crystal  space group  case  functional  remark  net magnetization [Bohr magnetons per atom]  measured
C14 Laves phase TiFe2  P63/mmc  -3% biaxial strain in the (0001) plane  PBEsol  -  0.31  -
TaW2ReSe8  Pmm2  +0.8% uniaxial strain along [001]  PBE+D3(BJ)  -  0.01  -
L10 FeNi  -  -  PBE  -  1.63  Fe0.5Ni0.5 (alloy, Fm-3m): saturation moment per atom 1.65 μB (magnetisation)
C₂SiV  P3m1  magnetic ordering: ferromagnetic  PBE  -  0.15  -
NiAs-type chromium monoselenide  P6₃/mmc  +3.6% [11̄00]/[0001] shear strain  PBE  not the ground state  1.90  -
Cu2FeGeTe4  I-42m  at 4 GPa  rVV10  -  0.38  -
BiMn₂O₆Sc  R3  -  r2SCAN  -  0.80  -
L12 Ni₃Pt  -  under 6 GPa pressure  PBE  -  0.60  Ni3Pt (Cu3Au type (L1_2), ordered, Pm-3m) at ambient pressure: saturation moment per atom 0.38 μB (annealed, ordered; extrapolated to 0 K)
O₁₃TlV₈  P1  -  r2SCAN  -  0.04  -
Dy₂Hf₂O₇ pyrochlore  -  uniaxial [110] strain of +1.5%  PBEsol  -  0.91  -
CoTaV  Amm2  -  PBE  -  0.00  -
AgCoCu₂  P4/mmm  under 7.5 GPa pressure  PBE  -  0.40  -
O₄TaTi  Pmn2₁  +2% biaxial strain parallel to (100)  PBE  -  0.07  -
CrGe₂Mn  Fm3̄m  -  PBE  -  0.70  -
MnGeO₃ (manganese metagermanate)  R3c  under 7.5 GPa pressure  mBJ  not the ground state  1.00  -
FeMgO₂  Pmmm  -0.5% biaxial strain parallel to (001)  PBE  -  0.00  -
L12 CoNi₃  -  -  PBEsol  -  0.90  CoNi3 (alloy, Fm-3m): saturation moment per atom 0.9625 μB (magnetic induction)
Fe₃NNi  Pm3̄m  uniaxial [110] strain of -0.75%  PBEsol  -  1.52  unstrained Fe3NNi (Pm-3m): saturation moment per atom 1.43 μB (powder)
Al₂B₆Fe  R3̄m  -  PBE  -  0.22  -
zircon gadolinium orthovanadate  -  +2% biaxial strain parallel to (001)  PBE  -  1.17  -
antiperovskite CCo₃Zn  -  -  r2SCAN  -  0.92  -
MnSiN₂ (manganese silicon nitride)  Pna2₁  +4.5% [100]/[001] shear strain  revPBE  -  0.00  -
Sc2V2GeSi  P4mm  -  PBE  -  0.15  -
MnCr2O4  Fd-3m  -  r2SCAN  -  0.14  net moment 0.157 μB/atom (roughly, in a non-collinear spiral order, at 5 K, from magnetisation curves, on a powder)